chloromenite (Cu9O2(SeO3)4Cl6): theory against experiment

### Volume
| source | value | notes |
|---|---|---|
| r2SCAN meta-GGA | 16.02 Å³/atom | calculated |
| lab | 16.08 Å³/atom | diffraction |